First-principles data

HfZr$_{3}$O$_{8}$ (P-4m2) (-0.8% uniaxial strain along [001]) was studied in GW (G₀W₀@PBE), where its calculated band gap E$_{g}$ equals 5.59 eV.
Within r2SCAN, Tl$_{2}$Pb$_{2}$FeO$_{6}$ (I4/mmm) is found to have a calculated band gap E$_{g}$ of 0.00 eV.
Within PBE+D3(BJ), TaMoSSe$_{3}$ (P3m1) (+2% biaxial strain in the (0001) plane) is found to have a calculated band gap E$_{g}$ of 0.00 eV.
PbSrRu$_{2}$O$_{6}$ (Imm2) was studied in revTPSS, where its calculated band gap E$_{g}$ equals 0.00 eV.
ScSb3Se4Te2 (R3m) was studied in LDA, where its calculated band gap E$_{g}$ equals 0.48 eV.
Within r²SCAN+D3(BJ), HfZr$_{2}$SnTe$_{8}$ (Cm) is found to have a calculated band gap E$_{g}$ of 0.00 eV.
half-Heusler yttrium palladium bismuthide was studied in PBEsol (remark: doubtful: the gap is so narrow that the bands may be crossed or inverted), where its calculated band gap E$_{g}$ equals 0.12 eV. Experiment gives YPdBi (F-43m) a band gap of 0.1 eV (4.6 K, scanning tunnelling spectroscopy).
Within rev-vdW-DF2, TaGa$_{3}$ (I4/mmm) is found to have a calculated band gap E$_{g}$ of 0.00 eV.